First-principles data

Task: estimate the r²SCAN result for Li5Fe4CoAs5 [P4/n].
Answer: formation enthalpy -0.48 eV atom⁻¹

Task: estimate the r²SCAN result for the (3-1-21) surface of Cu6WO6F6 [R-3] (remark: perhaps lowered by a distortion).
Answer: surface formation energy 0.44 J/m2

Q: What does r²SCAN give for AsMn3 [Pm-3n]?
A: The ρ_calc is 6.99 g cm⁻³, the signed distance to the hull of all other phases (positive above) is 177 meV atom⁻¹, the cohesive energy Ec is 3.24 eV atom⁻¹ and the DOS at the Fermi level is 0.58 per eV per atom.

Q: What does HSE06 without dispersion (on r2SCAN+D4's structures) give for S53W26 [Cm] (scheme: MBD-FI, parts: layers)?
A: The HSE06 exfoliation energy without dispersion correction is -3.3 meV/Å^2.

Q: What does r²SCAN give for Co7Rh [Fm-3m]?
A: The magnetization M is 1.77 μ_B/atom.

Task: estimate the r²SCAN result for TmFePt6 [P4/mmm] (remark: 4f moments left out).
Answer: max. atomic moment 3.65 Bohr magnetons, net magnetization 0.48 T, unsigned degree of spin polarisation at EF 4 % and energy of the lowest non-ferromagnetic order relative to the ferromagnetic state 22 meV per magnetic atom

Q: What does r²SCAN give for CFe2Mo3 [P4132]?
A: The magnetization M is 0.87 μ_B/atom.

Measurements on CuScO2 (R-3m) find a volume of 12.75 Å³/atom (diffraction).
Q: What does r2SCANh give for delafossite CuScO2 [R-3m]?
A: The volume per atom is 12.7 Å3/atom.

Q: What does r2SCAN+rVV10 give for In2O2Sn [Cmcm]?
A: The magnetization M is 0.00 μ_B/atom.

Q: What does r²SCAN give for the (102) surface of ThCr2Si2C [P4/mmm]?
A: The surface formation energy is 1.77 J/m2.

Q: What does r²SCAN give for LiLa3TiO7 [P21]?
A: The incompressibility is 99 GPa.

Task: estimate the r²SCAN result for B2Hf5Ti2 [P21/m].
Answer: volume per atom 17.1 Å3/atom

Task: estimate the r²SCAN result for AuMg [I41/amd].
Answer: modulus of elasticity in shear 30 GPa and Young's modulus (Y) 81 GPa

Task: estimate the r²SCAN result for Ge2HfN5Y [Pnma].
Answer: volume per atom 14.1 Å3/atom

Q: What does r²SCAN give for spinel O4V3 (remark: the magnetic order is undecided)?
A: The magnetization M is 0.00 μ_B/atom.

Q: What does r²SCAN give for BN5Si3 [R-3]?
A: The calculated bandgap is 3.79 eV.

Q: What does r²SCAN give for AlH5Mg [P21/c]?
A: The modulus of elasticity in shear is 34 GPa and the Young's modulus (Y) is 82 GPa.

Q: What does r2SCAN+rVV10 give for Mg2MoSe3 [P4/nmm] (remark: the magnetic order is undecided)?
A: The magnetization M is 0.03 μ_B/atom.

Task: estimate the r²SCAN result for ZnSiN2 [R-3m].
Answer: volume per atom 8.5 Å3/atom

Q: What does r²SCAN give for BiGeTa6 [I4/mmm]?
A: The ρ_calc is 14.40 g cm⁻³, the signed distance to the hull of all other phases (positive above) is 68 meV atom⁻¹, the cohesive energy Ec is 6.84 eV atom⁻¹ and the DOS at the Fermi level is 0.46 per eV per atom.

Task: estimate the r²SCAN result for Mn2RhTi [P4/nmm].
Answer: max. atomic moment 3.79 Bohr magnetons, net magnetization 0.00 T, unsigned degree of spin polarisation at EF 0.00 % and energy of the lowest non-ferromagnetic order relative to the ferromagnetic state -33 meV per magnetic atom

Q: What does r²SCAN give for Ni9Sn [P4/m]?
A: The max. atomic moment is 0.77 Bohr magnetons, the net magnetization is 0.51 T, the unsigned degree of spin polarisation at EF is 73 % and the energy of the lowest non-ferromagnetic order relative to the ferromagnetic state is 28 meV per magnetic atom.

Q: What does r2SCAN+rVV10 give for Ag3GaO5Sn [P2/c]?
A: The ρ_calc is 7.42 g cm⁻³, the signed distance to the hull of all other phases (positive above) is 31 meV atom⁻¹ and the cohesive energy Ec is 4.21 eV atom⁻¹.

Task: estimate the r²SCAN result for Cr2InTi [P4mm] (remark: the magnetic order is undecided).
Answer: max. atomic moment 3.00 Bohr magnetons, net magnetization 0.00 T and unsigned degree of spin polarisation at EF 0.00 %